Simulation summary

Within DFT (r2SCAN), Fe2NiPd [Pmmm] is found to have a maximum local magnetic moment of 3.08 μ_B, a net magnetization of 1.64 T, an absolute value of the spin polarization at EF of 54 % and an energy of the lowest non-ferromagnetic order relative to the ferromagnetic state of 40.3 meV per magnetic atom.
LiBaAs [P-6m2] was studied in r2SCAN+rVV10, where its first-step O2 uptake by mass equals 1.8 %.
Within DFT (r2SCAN), RbKLaTaO5 [P4/nmm] is found to have a cell volume per atom of 17.4 Å³ per atom.
PrNdN2 [R-3m] was studied in hybrid DFT (HSE06) (remark: 4f levels left out), where its theoretical bandgap equals 0.54 eV.
Within hybrid DFT (HSE06), HgAuF4 [P-1] is found to have a theoretical minimum vertical gap between the valence and conduction bands of 3.00 eV.
Within DFT (r2SCAN), Mo3CrCo2B4 [C2] is found to have a cell volume per atom of 9.8 Å³ per atom.
Within DFT (PBE), NaAsS2 [C2/c] is found to have a net spin moment of 0.00 Bohr magnetons per atom.
tetragonal potassium hexabromoiridate(IV) was studied in DFT (r2SCAN), where its maximum local magnetic moment equals 0.51 μ_B, its net magnetization equals 0.00 T and its energy of the lowest non-ferromagnetic order relative to the ferromagnetic state equals -20 meV per magnetic atom.
Within DFT (PBE), LiAlSi2N4 [P1] is found to have a formation enthalpy of -1.14 eV atom⁻¹.
KMoS2 [P-1] was studied in hybrid DFT (HSE06), where its theoretical minimum vertical gap between the valence and conduction bands equals 1.32 eV.
LiLu2SbO6 [P1] was studied in hybrid DFT (HSE06), where its theoretical minimum vertical gap between the valence and conduction bands equals 5.35 eV, its crystallographic density Dx equals 7.36 g/cm^3 and its formation energy ΔEcp relative to the most competing phases equals 32 meV per atom.
Within DFT (PBE), Zr4Ni5Sn4 [P-43m] is found to have a crystallographic density Dx of 7.90 g/cm^3, a formation energy ΔEcp relative to the most competing phases of 49 meV per atom, an atomisation energy per atom of 5.31 eV atom⁻¹ and a density of states at the Fermi level of 0.39 per eV per atom.
Heusler LiNi2Ge was studied in DFT (PBE), where its cell volume per atom equals 11.5 Å³ per atom.
AgAuGa2O4 [R3m] was studied in DFT (r2SCAN), where its formation enthalpy equals -1.38 eV atom⁻¹.
Within DFT (r2SCAN), Ba2PuPoO6 [C2/m] is found to have a net spin moment of 0.00 Bohr magnetons per atom.
Experiment gives FeGe (P6/mmm) a band gap of 0 eV (hexagonal kagome (CoSn type), metallic, no gap). Within DFT (r2SCAN), hexagonal FeGe [P6/mmm] is found to have a theoretical bandgap of 0.00 eV.